Simulation summary

Formula & Space group & Case & Theory & Remark & Cell volume per atom [Å3/atom] & measured \\
\hline
AuCu3 & P4/nmm & - & r²SCAN & - & 13.0 & AuCu3 (Pm-3m): volume = 13.08 Å³/atom (diffraction) \\
TiIr2Ga & No. 139 & uniaxial strain ∥ [001]: -3% & GGA-PBEsol & - & 14.0 & - \\
PdIn & No. 221 & +2.4% (110) biaxial strain & GGA-PBEsol & - & 17.5 & - \\
CrPt2Cd & No. 123 & - & HSE & - & 15.8 & - \\
MgHg2STe2 & No. 8 & - & r²SCAN & - & 31.3 & - \\
Lu2NbVO8 & No. 5 & P = 3 GPa & GGA-PBEsol & - & 11.3 & - \\
NaHg & No. 63 & P = 3 GPa & PET-OMat-S (machine-learned potential) & - & 22.9 & NaHg (Cmcm) at ambient pressure: volume = 25.26 Å³/atom (diffraction) \\
TiPtTe4 & No. 10 & P = 1.5 GPa & r²SCAN+D3(BJ) & - & 25.9 & - \\
KPrCdSe3 & No. 63 & - & GGA-PBEsol & - & 29.2 & - \\
CaAu5Ga2 & No. 71 & - & MACE-MPA-0 (machine-learned potential) & - & 20.4 & - \\
Pb6Se5Te & No. 164 & - & PET-OMAD-S (machine-learned potential) & - & 29.2 & - \\
LiLuCl4 & No. 88 & - & PET-MAD-S 1.6 (machine-learned potential) & - & 21.8 & - \\
NaScAs2O7 & No. 5 & +2% (001) biaxial strain & BLYP & - & 14.4 & - \\
In2O3 & C2/m & +3% biaxial strain in the (001) plane & GGA-PBEsol & - & 12.7 & unstrained In2O3 (R-3c): volume = 12.61 Å³/atom (diffraction) \\
Rb2TlGaCl6 & No. 123 & - & GGA-PBEsol & - & 29.6 & - \\
Ta3Cr5 & No. 65 & - & PET-OMat-S (machine-learned potential) & - & 14.1 & - \\
CsScS2 & No. 194 & P = 2 GPa & vdW-DF3-opt2 & - & 24.3 & - \\
ordered CuGe0.5Sn1.5O3 & No. 8 & - & MACE-MPA-0 (machine-learned potential) & - & 16.5 & - \\
TaW4MoAs6 & No. 156 & - & PET-MAD-S 1.6 (machine-learned potential) & - & 17.5 & - \\
TaMoNiAl9 & R3 & - & PET-OMat-S (machine-learned potential) & - & 15.3 & - \\
ordered Mg0.75Zn0.125Cd0.125Ni & No. 65 & - & MACE-MPA-0 (machine-learned potential) & doubtful: it relaxed to a cell whose proportions differ from the given one's by over 8% & 14.0 & - \\
Ca2V3O8 & No. 12 & -0.75% (001) biaxial strain & GGA-PBEsol & - & 11.6 & - \\
Cd4SSe2Te & Pmm2 & at 2 GPa & Stillinger-Weber (force field) & - & 27.4 & - \\
CaLa2GeO6 & R-3 & - & N12 & - & 12.9 & - \\
La2AgHg & No. 225 & - & r²SCAN+rVV10 & - & 28.3 & - \\
Na2Li2TiS2O2 & C2/m & at 8 GPa & GGA-PBEsol & - & 12.2 & - \\
Ga & No. 166 & - & BEEF-vdW & - & 19.6 & Ga (Cmcm): volume = 18.68 Å³/atom (257 K, diffraction) \\
LaCe5IrSe2 & No. 38 & - & r²SCAN & - & 25.0 & - \\
HgAl2Te4 & No. 111 & - & PET-OMAD-S (machine-learned potential) & - & 31.6 & - \\
Nb3Ru5Ni4 & Pmmm & - & HISS & - & 13.1 & - \\
KRhSe2 & No. 166 & uniaxial strain ∥ [0001]: -1% & GGA-PBEsol & - & 22.2 & - \\
Ge4TeF6 & No. 146 & - & rev-vdW-DF2 & - & 19.6 & - \\